Within HSE, merenskyite (palladium ditelluride) (-1.5% uniaxial strain along [0001]) is found to have a volume of 24 Å³/atom. In experiments on unstrained PdTe2 (P-3m1), the volume is 23.90 Å³/atom (113 K, diffraction).